gallium phosphide, same cell size and shape as GaAs by PBEsol => bulk modulus 46 GPa; vs observed: unstrained GaP (zincblende, F-43m): bulk modulus 88.7 GPa
vanadium dioxide (P42/mnm), same cell size and shape as SnO2 by PBEsol => density of states within about 0.2 eV of the Fermi level 1.064 states/eV per atom, spin polarisation near the Fermi level 100 %, largest spin moment on one atom 0.992 μB
ZrMoN2 (R-3m) by PET-OMAD-S (machine-learned potential) => shear modulus (Hill average) 83.40 GPa, Young's modulus (Hill average) 227.7 GPa, elastic constant C11 386.9 GPa, elastic constant C12 265.1 GPa, elastic constant C13 207.4 GPa, elastic constant C33 405.5 GPa
ordered Mg0.5Zn0.5O (Pmn21), (001) biaxial strain, ε = +0.8% by PET-OMat-S (machine-learned potential) => volume 12.4 Å³ per atom
LaNiSi (I41md), -3% biaxial strain in the (001) plane by PET-OMat-S (machine-learned potential) => volume 20.0 Å³ per atom
Ta3VO10 (Pm), (001) biaxial strain, ε = +1.6% by PBE => volume 14.0 Å³ per atom
MgSn4S3Se2 (Cm) by GLLB-SC => theoretical smallest direct gap 0.841 eV
HfPbO4 (P-4m2), at a pressure of 5 GPa by GW (G0W0 from PBE) => theoretical smallest direct gap 1.330 eV
ordered WGe0.5Si1.5 (Cmmm), under uniaxial strain of -1% in the [100] direction by PBEsol => lowest optical phonon at the zone centre (negative if imaginary) 120.7 cm⁻¹
ordered In0.5Ga0.5Te (I4/mcm), (001) biaxial strain, ε = +1.2% by r2SCAN => volume 31.5 Å³ per atom
lanthanum yttrium oxide (Cm), (001) biaxial strain, ε = +2% by LDA => energy relative to the unstrained cell 8.716 meV/atom, mean in-plane stress, positive in tension 4.850 GPa
hcp Cu (P63/mmc) by PET-MAD-S 1.6 (machine-learned potential) (remark: without LO-TO splitting) => highest zone-center phonon 256 cm⁻¹
Ga3SbPAs (P3m1) by PET-OMAD-S+D3(BJ) (machine-learned potential) => shear modulus (Hill average) 34.82 GPa, Young's modulus (Hill average) 88.86 GPa, elastic constant C11 116.6 GPa, elastic constant C12 41.34 GPa, elastic constant C13 36.33 GPa, elastic constant C33 134.0 GPa
Be3HgS2Te2 (R3m) by PBE => theoretical band gap 0.84 eV
ReSSe (P-1), (001) biaxial strain, ε = +2% by PET-OMat-S+D3(BJ) (machine-learned potential) => energy relative to the unstrained cell 12.54 meV/atom, mean in-plane stress, positive in tension 5.163 GPa
VWSi4 (C2/m) by PET-MAD-S 1.6 (machine-learned potential) => volume 12.9 Å³ per atom
MoTiSe3Te (P21/m), under uniaxial strain of +0.5% in the [100] direction by rev-vdW-DF2 => density of states within about 0.4 eV of the Fermi level 0.351 states/eV per atom, energy relative to the unstrained cell 0.201 meV/atom, uniaxial stress, positive in tension 0.588 GPa
Zr2W3Ti3Si8 (Pmm2) by optB88-vdW (remark: doubtful: it includes the strain energy of another functional's geometry) => formation energy -0.20 eV per atom
tantalum dioxide (I41/a) by PBE => formation energy -2.59 eV per atom
MgFeSe2 (Cm) by PET-OMat-S (machine-learned potential) => lowest optical phonon at the zone centre (negative if imaginary) 46.66 cm⁻¹
In2GaSb3 (Imm2) by PET-OMat-S (machine-learned potential) => bulk modulus 38 GPa
Cd2HgF6 (Immm) by LDA => lattice constant a 3.789 Å, lattice constant b 5.368 Å, lattice constant c 11.36 Å, density 7.753 g/cm³, mean distance to the nearest neighbour 2.304 Å
ordered Sn0.25Ge0.75O2 (P2), under uniaxial strain of +2% in the [001] direction by r2SCAN => electron effective mass 0.21 electron masses
Janus SnSSe (P3m1) by PBE+D3(BJ) (remark: without LO-TO splitting) => highest zone-center phonon 307 cm⁻¹
Bi2OSCl2 (P-4m2) by r2SCAN+D4 => electron effective mass 0.29 electron masses
Ba3IrMn2O9 (R-3m) by PBE+U => lattice constant a 5.791 Å, lattice constant c 21.94 Å
α-MoSi2 (I4/mmm), at 12 GPa by LDA => density of states within about 0.2 eV of the Fermi level 0.082 states/eV per atom
potassium bromide (Pm-3m) by PBEsol => volume 30.4 Å³ per atom; vs observed: KBr (Fm-3m): volume 35.69 Å³/atom (diffraction)
SnC7 (P-43m) by LDA => hole mass (harmonic mean over directions) 0.374 m_e, shear modulus (Hill average) 218.8 GPa, Young's modulus (Hill average) 528.2 GPa, elastic constant C11 557.2 GPa, elastic constant C12 172.1 GPa
In2AlGaP2As2 (Fmm2) by MACE-MPA-0 (machine-learned potential) => formation energy -0.34 eV per atom
Heusler FeCo2In, +3% (001) biaxial strain, out-of-plane dimension fixed by PBEsol => theoretical band gap 0.00 eV
ordered In0.5Ga0.5N (Pmn21), (001) biaxial strain, ε = -1% by PBE => electron effective mass 0.06 electron masses